First-principles data

crystal & space group & theory & remark & result & measured \\
\hline
Pb4FeSb6S14 & P21/c & PBE0 & - & formation energy from the elements -0.42 eV per atom & - \\
xenotime YPO4 & I41/amd & vdW-DF3-opt2 & - & volume per atom 12.0 Å³/atom & volume 11.90 Å³/atom (diffraction) \\
Na2Zn3(SeO3)4 & C2/c & AM05 & - & a 12.618 Å; b-axis length 6.704 Å; lattice parameter c 14.803 Å; unit cell parameter beta 89.83 deg & - \\
NaVSi2O6 & C2/c & HSE06+D3 & - & volume per atom 10.4 Å³/atom & volume 10.67 Å³/atom (296 K, diffraction) \\
Sc3CrO6 & R-3 & PBE+U & the highest of several in any direction & LO phonon frequency at Γ 701 1/cm & - \\
hcp dysprosium & - & BLYP & 4f moments left out & spin magnetic moment μ_S on the dysprosium atom 0.00 μ_B & ordered moment 10 μB (hcp, for Dy, approximate) \\
B₆LaNi₁₂ & Cmc2₁ & LAK & - & a 9.662 Å; b-axis length 7.466 Å; lattice parameter c 11.153 Å & a = 9.598, b = 7.414, c = 11.075 Å (diffraction, on the paper's own axes) \\
Nb₃Br₈ (triniobium octabromide) & R3̄m & optB88-vdW & - & a 7.123 Å; lattice parameter c 39.032 Å & a = 7.08, c = 38.975 Å (β) \\
CuHgO₆Se₂ & P2₁/c & DFT-r2SCAN & - & a 7.568 Å; b-axis length 10.494 Å; lattice parameter c 7.494 Å; unit cell parameter beta 94.72 deg & - \\
SrBi2Nb2O9 & Cmc21 & DFT-r2SCAN & - & a 24.989 Å; b-axis length 5.571 Å; lattice parameter c 5.587 Å & a = 25, b = 5.506, c = 5.506 Å (diffraction, on the paper's own axes) \\
wurtzite copper(I) hydride & - & DFT-PBEsol & - & a 2.816 Å; lattice parameter c 4.484 Å & a = 2.89, c = 4.61 Å (wurtzite, X-ray and neutron diffraction) \\
CaB₃O₃(OH)₅·4H₂O & P2₁/c & optB88-vdW & it relaxed far from the starting structure & volume per atom 8.2 Å³/atom & - \\